Computed values

[DFT-r2SCAN] beta-AlNaO2: crystallographic density D_x = 2.78 g cm⁻³, energy relative to competing phases = -107 meV atom⁻¹, cohesive energy per atom = 5.41 eV/atom [lab value: density 2.693 g/cm³ (β)]
[r2SCAN+U+rVV10] triclinic Cu3O8Ta2 in No. 2: E_f = -2.1 eV/atom
[r2SCAN+rVV10] Ca2IrAs in Amm2: bulk elastic modulus = 63 GPa
[DFT-r2SCAN] tetragonal Cr8Mn in No. 139: maximum on-site magnetic moment = 3.43 μB, μ_0M = 0.00 T, absolute value of the spin polarization at E_F = 0.00 %, energy gain of the FM state over the most stable alternative spin configuration = -272 meV per magnetic atom
[DFT-HSE06] cubic O9Si2Sr6Te in No. 225: minimum vertical separation between the two lowest conduction bands near the CBM (HSE06, up to 5 eV) = 0.26 eV
[DFT-HSE06] rhombohedral As2Sn2Sr in No. 166: calculated band gap = 0.0 eV
[r2SCAN+U] Hf2O7Y2 pyrochlore: bulk elastic modulus = 182 GPa
[PBEsol against the same mixture relaxed again] cubic Ba7O24Ta8 in No. 221, compare: mixture: PBEsol decomposition energy ΔE_decomp (compound minus competing-phase mixture) = -9 meV atom⁻¹
[DFT-r2SCAN] orthorhombic B3Ti2 in No. 63: bulk elastic modulus = 240 GPa
[HSEsol] monoclinic Cd7Mg7SnTe28Zn13 in No. 5: net magnetization = 0.0 Bohr magnetons per atom
[HSE06+D3] Rb3Li2ZnAsTe2 in Pmmn: E_f = -1.0 eV/atom
[DFT-r2SCAN] CrMn in Pm-3m: E_f = 0.0 eV/atom
[DFT-r2SCAN] monoclinic Hf29N18O32Ti in No. 8, neutral vacant N site, at the N-rich extreme: energy of formation = 4.9 eV
[r2SCAN+U+rVV10] tetragonal CuI2O2Sr2 in No. 139: bulk elastic modulus = 37 GPa
[r2SCAN+rVV10] SrTh3RuS3 in P4/mmm: bulk elastic modulus = 89 GPa
[DFT-r2SCAN] hexagonal Co3Ir4 in No. 176: crystallographic density D_x = 17.32 g cm⁻³, energy relative to competing phases = 43 meV atom⁻¹, cohesive energy per atom = 6.02 eV/atom, density of states at the Fermi level = 0.85 per eV per atom
[r2SCAN+rVV10] tetragonal BeGeLi2Se4 in No. 82: net magnetization = 0.0 Bohr magnetons per atom
[DFT-r2SCAN] hexagonal Pt2Re(10-11) surface in No. 194: work function = 5.3 eV
[r2SCAN+rVV10] RbLiSn2 in R-3m: V/N = 32 Å3/atom
[r2SCAN+D4] orthorhombic ClCu3O in No. 67: bulk elastic modulus = 27 GPa
[r2SCAN+rVV10] MgHg4SeS4 in I-4: E_f = -0.5 eV/atom
[DFT-r2SCAN] sulvanite-type Cu3Se4Ta: electronic contribution to the dielectric constant from r2SCAN = 6.57
[DFT-r2SCAN] monoclinic AuLiO2(10-1) surface in No. 12: surface energy per unit area = 0.3 J/m^2
[DFT-r2SCAN] tetragonal KNi4P3 in No. 123: V/N = 16 Å3/atom
[DFT-HSE06] orthorhombic Hf2NO5Ta in No. 29: net magnetization = 0.0 Bohr magnetons per atom
[r2SCAN+rVV10] rhombohedral KS2Sc in No. 166: V/N = 23 Å3/atom [lab value: volume 22.76 Å³/atom (292 K, diffraction)]
[r2SCAN+rVV10] trigonal LaMoS12Ta3W2 in No. 143: crystallographic density D_x = 6.82 g cm⁻³, cohesive energy per atom = 5.91 eV/atom
[DFT-r2SCAN] hexagonal AlCaPd4(11-20) surface in No. 191: surface energy per unit area = 1.4 J/m^2
[r2SCAN+rVV10] rhombohedral GeS in No. 148: E_f = -0.2 eV/atom [lab value: GeS (orthorhombic, Pnma): formation enthalpy -69 kJ/mol]
[r2SCAN+U] triclinic O20SiV7 in No. 2 (remark: the magnetic order is undecided): maximum on-site magnetic moment = 0.65 μB, μ_0M = 0.03 T, energy gain of the FM state over the most stable alternative spin configuration = 0.0 meV per magnetic atom
[DFT-r2SCAN] ThAl2 in P6/mmm: V/N = 23 Å3/atom [lab value: volume 23.13 Å³/atom (diffraction)]
[DFT-HSE06] KGdHfO4 in Pnma: calculated direct band gap = 5.63 eV